Computed values

ZnXe7I8F56(001) in C2/m by r2SCAN+rVV10 → surface energy γ 0.18 J/m2
CdMg2SeS2 in Cmc2_1, point defect Cu(Mg) by the study of a defect in DD-RSH-CAM (with r2SCAN+rVV10's lattice and size correction) → donor ionisation energy EC − ED calculated with DD-RSH-CAM 3.74 eV, EA − E_VBM of the defect (DD-RSH-CAM) 2.99 eV, deepest defect level from the nearest band edge (DD-RSH-CAM) 1.29 eV
Rb2ZnGeTe4 in I-42m by r²SCAN → clamped-ion permittivity ε∞ computed with the r2SCAN functional 6.23
AgSbTe in C2/m, elements: metals by r²SCAN → formation energy E_f of the most favorable swap defect between two different elements 0.63 eV
hafnium vanadium oxide (HfVO4) in P2/c, elements: metals by HSE → formation energy E_f of the most favorable swap defect between two different elements 1.88 eV
sodium palladium arsenide (Na3PdAs3) in C2/m by r²SCAN → rigidity modulus 23 GPa, E-modulus 58 GPa
gold fluoride (Au3F8) in P2_1/c by r2SCAN+rVV10 → V/N 14.0 A^3/atom [lab value: volume 14.71 Å³/atom (diffraction)]
Zr35Ga intermetallic in P-6m2, no spin by r²SCAN → crystallographic density Dx 6.48 g/cm3, crystal binding energy relative to isolated atoms 5.62 eV/atom, DOS at EF 0.75 per eV per atom
Ba3Se2O9 in P6_3/mmc by HSE → computed direct band gap 4.10 eV
calcium gadolinium oxide (CaGd4O7) in P-1 by PBEsol ΔSCF, scaled to measurement → estimated E_abs (Ce³⁺, lowest 4f→5d) 2.79 eV
yttrium aluminum selenide (Y3AlSe6) in Cmc2_1 by the Wannier-Mott model (on r2SCAN's masses and permittivity) (remark: by the Wannier-Mott model) → computed exciton binding energy included in the optical gap 0.11 eV
K2Fe4O7 in P-31m by r2SCAN+U → V/N 12.4 A^3/atom